First-principles data

Q: What does PET-OMAD-S (machine-learned potential) give for Ge$_3$Si$_3$N$_8$ in #44?
A: The cell volume per atom is 9.1 Å3/atom.

When WN (P-6m2) is measured, the volume is 10.23 Å³/atom (diffraction).
Task: estimate the DFT-PBE result for delta-WN in P-6m2.
Answer: cell volume per atom 10.3 Å3/atom

Experiment gives unstrained BaAg2As2 (I4/mmm) a volume of 23.02 Å³/atom (295 K, diffraction).
Task: estimate the PET-MAD-S 1.6 (machine-learned potential) result for BaAg$_2$As$_2$ in #139 (+4.5% [100] uniaxial strain).
Answer: cell volume per atom 24.0 Å3/atom

Task: estimate the DFT-PBE result for Nb2AsP in Cm (+1% uniaxial strain along [100]).
Answer: cell volume per atom 16.9 Å3/atom

Task: estimate the r2SCAN+rVV10 result for ScGaS$_3$ in #156 (at 1 GPa).
Answer: cell volume per atom 20.8 Å3/atom

Task: estimate the DFT-PBEsol result for TiTaCu$_6$ in #25.
Answer: cell volume per atom 12.7 Å3/atom

Task: estimate the DFT-PBE result for NbMoCN in Pmm2.
Answer: cell volume per atom 10.5 Å3/atom

Task: estimate the DFT-PBEsol result for GaAl$_3$N$_4$ in #215.
Answer: cell volume per atom 10.7 Å3/atom

Task: estimate the SevenNet-l3i5 (machine-learned potential) result for chalcopyrite LiInTe$_2$ (+1.5% (001) biaxial strain).
Answer: cell volume per atom 34.5 Å3/atom

Task: estimate the MACE-MPA-0 (machine-learned potential) result for ZrRuCo$_5$Ge$_6$ in #35 (+3% (010) biaxial strain).
Answer: cell volume per atom 14.2 Å3/atom

Task: estimate the PET-OMat-S (machine-learned potential) result for MoWO$_6$ in #123 (+0.5% (001) biaxial strain).
Answer: cell volume per atom 14.3 Å3/atom

Experimentally, unstrained Ba2SnO4 (I4/mmm) has a volume of 16.17 Å³/atom (diffraction).
Task: estimate the PET-OMat-S (machine-learned potential) result for Ruddlesden-Popper Ba$_2$SnO$_4$ in #139 (+3% (001) biaxial strain).
Answer: cell volume per atom 17.8 Å3/atom